Simulation summary

With r²SCAN, we obtain for a chlorine interstitial defect in Y5ZrN6 [C2/m] (remark: with one N atom pushed out of its site, with the framework broken) a binding energy of one added Cl atom of -2.91 eV.
With r²SCAN, we obtain for a neutral missing selenium atom in SrCu2GeSe4 [Ama2] a change of the net moment by a vacancy of 0.00 μB.
With r²SCAN, we obtain for olivine Er2ZnS4 an electronic permittivity by r2SCAN of 5.54.
With HSE, we obtain for cubic GeTe [Fm-3m] a calculated least direct gap of 0.48 eV and a calculated band gap with spin-orbit coupling of 0.34 eV. When GeTe (distorted rock salt, R3m) is measured, the band gap is 0.6 eV.